DFT results

Task: estimate the HSE06+D3 result for SnGeSe2 in R3m.
Answer: cell volume per atom 24.7 A^3/atom

Task: estimate the DFT (r2SCAN) result for BGa$_{9}$Ge$_{5}$N$_{20}$Zn$_{5}$ in I$\bar{4}$.
Answer: cell volume per atom 11.0 A^3/atom

Task: estimate the DFT (r2SCAN) result for As$_{2}$F$_{7}$HfPr$_{3}$ in P$\bar{3}$m1.
Answer: cell volume per atom 16.0 A^3/atom

Task: estimate the DFT (r2SCAN) result for Sr3Fe2Nb4O11 in P4/mmm.
Answer: cell volume per atom 12.9 A^3/atom

Task: estimate the hybrid DFT (HSE06) result for zinc blende Sn$_{0.5}$Si$_{0.5}$.
Answer: cell volume per atom 27.2 A^3/atom

Task: estimate the r2SCAN+U result for Ca2V3O8 in C2/m.
Answer: cell volume per atom 12.0 A^3/atom

Q: What does DFT (r2SCAN) give for ZnAl3GeN5 in P2221?
A: The cell volume per atom is 10.8 A^3/atom.

Experiment gives LiNbO3 (R-3) a volume of 11.26 Å³/atom (diffraction).
Q: What does HSEsol give for ilmenite-type LiNbO$_{3}$?
A: The cell volume per atom is 10.9 A^3/atom.

Q: What does DFT (r2SCAN) give for Te5Se in C2/c?
A: The cell volume per atom is 38.0 A^3/atom.

Q: What does DFT (r2SCAN) give for Ag2MgGeTe4 in I-4?
A: The cell volume per atom is 31.9 A^3/atom.

Q: What does DFT (r2SCAN) give for N$_{6}$Re$_{2}$WZr in C222$_{1}$ (no spin)?
A: The cell volume per atom is 11.4 A^3/atom.

Experimentally, Ni2Si2Sm (I4/mmm) has a volume of 15.30 Å³/atom (diffraction).
Task: estimate the DFT (r2SCAN) result for Ni$_{2}$Si$_{2}$Sm in I4/mmm.
Answer: cell volume per atom 15.2 A^3/atom

Task: estimate the DFT (r2SCAN) result for CHf$_{2}$Pb MAX phase.
Answer: cell volume per atom 17.9 A^3/atom

Q: What does DFT (r2SCAN) give for BiInS$_{4}$Tl$_{2}$ in R$\bar{3}$m?
A: The cell volume per atom is 25.8 A^3/atom.

Task: estimate the r2SCAN+rVV10 result for ordered LiW$_{2}$O$_{4}$I$_{1.5}$Br$_{3.5}$ in P$\bar{1}$.
Answer: cell volume per atom 22.9 A^3/atom

Q: What does DFT (r2SCAN) give for Al12W5N13 in I-4m2?
A: The cell volume per atom is 11.3 A^3/atom.